First-principles data

Within MACE-MPA-0 (machine-learned potential), InAl3O6 in Cm (remark: without LO-TO splitting) is found to have a highest zone-center phonon of 778 cm-1. Measurements on CdS (F-43m) find a highest zone-centre phonon of 246 cm⁻¹ (film, 4.1 nm, 100 K, in situ resonant Raman). zinc-blende CdS in F-43m was studied in PBE+D3 (remark: without LO-TO splitting), where its highest zone-center phonon equals 248 cm-1.